We ran PBEsol on BaIrNiZn (R3m, no. 160) and found that its calculated VBM–CBM gap is 0.00 eV.
When ThCr2Si2-type LaNi2As2 (under biaxial strain of +0.75% in the (001) plane) is calculated with WC, the calculated VBM–CBM gap is 0.00 eV.
We ran PBEsol on Sc2ZrZnN (P4/mmm, no. 123) and found that its calculated VBM–CBM gap is 0.00 eV.
When Cs2PtH2 (I4/mmm, no. 139) is calculated with GW (G₀W₀@PBEsol), the calculated VBM–CBM gap is 2.48 eV.
We ran AM05 on Ti4AuGaC2 (P-6m2, no. 187) and found that its calculated VBM–CBM gap is 0.00 eV.
We ran LDA on NbReMo2Se8 (Pmm2, no. 25) (under biaxial strain of +3% in the (010) plane) and found that its calculated VBM–CBM gap is 0.00 eV.
We ran HSE06 on ordered Sc0.75In0.25N (Pm-3m, no. 221) (at 1.5 GPa) and found that its calculated VBM–CBM gap is 1.42 eV.
We ran TASK on YInAl2N4 (I-4) and found that its calculated VBM–CBM gap is 2.91 eV.
When CsTe (Pbam, no. 55) is calculated with DD-r2SCANH, the calculated VBM–CBM gap is 2.41 eV.
We ran r²SCAN on Sr2Nb2S7 (Cmc2_1, no. 36) and found that its calculated VBM–CBM gap is 0.81 eV.
We ran LDA on In3AlSbAs3 (Pmm2, no. 25) (at 2 GPa) (remark: doubtful: the gap is so narrow that the bands may be crossed or inverted) and found that its calculated VBM–CBM gap is 0.06 eV.
When GaAl2BN4 (I-4, no. 82) (at 6 GPa) is calculated with PBEsol, the calculated VBM–CBM gap is 2.99 eV.
When MgAlSiN3 (P2_1, no. 4) is calculated with HSE06, the calculated VBM–CBM gap is 5.55 eV.
When AuInTe2 (P1) (+1.6% biaxial strain in the (001) plane) is calculated with DSH, the calculated VBM–CBM gap is 1.60 eV.
When WV3S6Te2 (P3m1, no. 156) is calculated with HSE12s, the calculated VBM–CBM gap is 0.00 eV.
When GaVO4 (I-4, no. 82) is calculated with SCAN, the calculated VBM–CBM gap is 4.04 eV.
We ran r2SCAN+SOC on HfZr3Zn2N2 (Cm, no. 8) and found that its calculated VBM–CBM gap is 0.00 eV.
When MgZrIrGa (F-43m) is calculated with GW (G₀W₀@PBE), the calculated VBM–CBM gap is 1.32 eV.
When Ba4PoTe3 (Pm-3m, no. 221) is calculated with HSE06, the calculated VBM–CBM gap is 2.25 eV.
We ran GFN1-xTB (tight binding) on ordered W0.5Mo0.5S2 (P-6m2, no. 187) (uniaxial strain ε = -2% along [11-20]) (remark: doubtful: it relaxed to a cell whose proportions differ from the given one's by over 8%) and found that its calculated VBM–CBM gap is 1.10 eV. In experiments on unstrained W0.5Mo0.5S2 (alloy, P63/mmc), the band gap is 1.4 eV (photoluminescence at ambient conditions).
We ran HSE06 on Ir5Al4Ge (P4/mmm, no. 123) (uniaxial strain ε = -1% along [110]) and found that its calculated VBM–CBM gap is 0.00 eV.
We ran HSE06 on η-Mn3N2 (I4/mmm) (-2.4% uniaxial strain along [001], other dimensions held) and found that its calculated VBM–CBM gap is 0.00 eV.
When NaGeSb (R3m, no. 160) is calculated with MS1, the calculated VBM–CBM gap is 0.30 eV.
We ran LDA (VWN) on AlGa3P2N2 (I4/mmm) and found that its calculated VBM–CBM gap is 0.00 eV.
When W3Ta (R-3m, no. 166) (constrained to the W3Fe lattice) is calculated with HSE06, the calculated VBM–CBM gap is 0.00 eV.
We ran HSE06 on Fe3MoAl2 (P3m1, no. 156) and found that its calculated VBM–CBM gap is 0.00 eV.
When ordered Mg0.4Cd0.6Te (R3m, no. 160) (under biaxial strain of -2% in the (10-10) plane) is calculated with PBEsol, the calculated VBM–CBM gap is 1.08 eV. As measured, Mg0.4Cd0.6Te (alloy, F-43m) has a band gap of 2.35 eV (film, 5 K).
When h-BN (P6_3/mmc, no. 194) (+3% shear, axes [0001] and [1-100]) is calculated with evGW@r2SCAN, the calculated VBM–CBM gap is 6.69 eV. When unstrained BN (hexagonal, P63/mmc) is measured, the band gap is 5.9 eV.
When Hg3SSe2 (P3m1, no. 156) (uniaxial strain ε = -0.8% along [11-20]) is calculated with PBEsol+D3(BJ), the calculated VBM–CBM gap is 0.00 eV.
We ran HSE12 on Ag2LaAs2 (P-3m1, no. 164) and found that its calculated VBM–CBM gap is 0.00 eV.
When Pb4CdSTe4 (R-3m) (+3% uniaxial strain along [1-100], other dimensions held) is calculated with HSE06, the calculated VBM–CBM gap is 0.99 eV.
We ran r2SCAN-L on In2NAs (Pmc2_1, no. 26) (constrained to the In2NP lattice) and found that its calculated VBM–CBM gap is 0.00 eV.